First-principles data

CaPt6B2 (space group P-31m)
functional: r2SCAN meta-GGA
lattice constant a: 5.561 Å
lattice constant c: 5.486 Å

zircon-type LuVO4 (space group I41/amd), Cd substituting for Lu, 1 in 8
functional: r2SCAN meta-GGA
lattice constant a: 7.024 Å
lattice constant c: 6.237 Å
mean distance from the doped site to its 8 nearest neighbours: 2.411 Å
change in volume per atom: 0.592 %

HgLiCsSe2 (space group I-4m2), lithium-site zinc, on 1 of 5 sublattice sites
functional: r2SCAN meta-GGA
lattice constant a: 4.477 Å
lattice constant c: 14.78 Å
mean distance from the doped site to its 4 nearest neighbours: 2.538 Å
change in volume per atom: 2.794 %

Mg2GeO4 (space group Imma), Ti substituting for Ge, 1 in 4
functional: r2SCAN meta-GGA
lattice constant a: 5.900 Å
lattice constant b: 5.907 Å
lattice constant c: 8.371 Å
mean distance from the doped site to its 6 nearest neighbours: 1.977 Å
change in volume per atom: 0.956 %

In3Se4 (space group P-43m), selenium-site phosphorus, on 1 of 16 sublattice sites
functional: r2SCAN meta-GGA
lattice constant a: 5.976 Å
mean distance from the doped site to its 3 nearest neighbours: 2.521 Å
change in volume per atom: -2.528 %

L1₁-ordered CuPt, platinum-site lithium, on 1 of 16 sublattice sites
functional: r2SCAN meta-GGA
lattice constant a: 2.716 Å
lattice constant c: 12.69 Å
mean distance from the doped site to its 12 nearest neighbours: 2.647 Å
change in volume per atom: -0.787 %

Hg3SeTe2 (space group P3m1), tellurium-site antimony (site 3 of 4), on 1 of 16 sublattice sites
functional: r2SCAN meta-GGA
lattice constant a: 4.548 Å
lattice constant c: 22.39 Å
mean distance from the doped site to its 4 nearest neighbours: 2.736 Å
change in volume per atom: -0.203 %

Zn2MgSeTe2 (space group P3m1), tellurium-site iodine (next to 3 Mg and 1 Zn), on 1 of 18 sublattice sites
functional: r2SCAN meta-GGA
lattice constant a: 4.303 Å
lattice constant c: 10.61 Å
mean distance from the doped site to its 4 nearest neighbours: 2.913 Å
change in volume per atom: 0.944 %

CoFe12Ge3 (space group Pm-3m), germanium-site silicon, on 1 of 6 sublattice sites
functional: DFT (PBEsol)
lattice constant a: 5.614 Å
mean distance from the doped site to its 8 nearest neighbours: 2.404 Å
change in volume per atom: -0.679 %

Pd15SeTe16 (space group P-3m1)
functional: r2SCAN meta-GGA
lattice constant a: 8.414 Å
lattice constant c: 11.53 Å

Al2Ga3InN6 (space group P3m1), gallium-site mercury (site 1 of 3), on 1 of 12 sublattice sites
functional: r2SCAN meta-GGA
lattice constant a: 3.226 Å
lattice constant c: 15.88 Å
mean distance from the doped site to its 4 nearest neighbours: 2.212 Å
change in volume per atom: 1.604 %

Ag9In4 (space group P-43m)
functional: r2SCAN meta-GGA
lattice constant a: 9.932 Å
experiment: a = 9.922 Å (diffraction)

C15 V2Ta, vanadium-site platinum, on 1 of 16 sublattice sites
functional: r2SCAN meta-GGA
lattice constant a: 7.115 Å
mean distance from the doped site to its 6 nearest neighbours: 2.559 Å
change in volume per atom: 0.545 %

HoOH (space group F-43m), oxygen-site nitrogen, doped with 25% nitrogen
functional: DFT (PBEsol)
lattice constant a: 5.194 Å
mean distance from the doped site to its 4 nearest neighbours: 2.234 Å
change in volume per atom: -1.110 %

K2PtBr4 (space group P4/mmm)
functional: DFT (PBEsol)
lattice constant a: 7.313 Å
density: 4.243 g/cm³
mean distance to the nearest neighbour: 2.703 Å
mean distance from Br to its nearest neighbour: 2.433 Å
experiment: a = 7.35, c = 4.326 Å (cell quoted from ICSD 6063)

TiHf3S8 (space group R-3m), hafnium-site lanthanum, on 1 of 12 sublattice sites
functional: r2SCAN+D3(BJ)
lattice constant a: 7.238 Å
lattice constant c: 17.77 Å
mean distance from the doped site to its 6 nearest neighbours: 2.789 Å
change in volume per atom: 1.440 %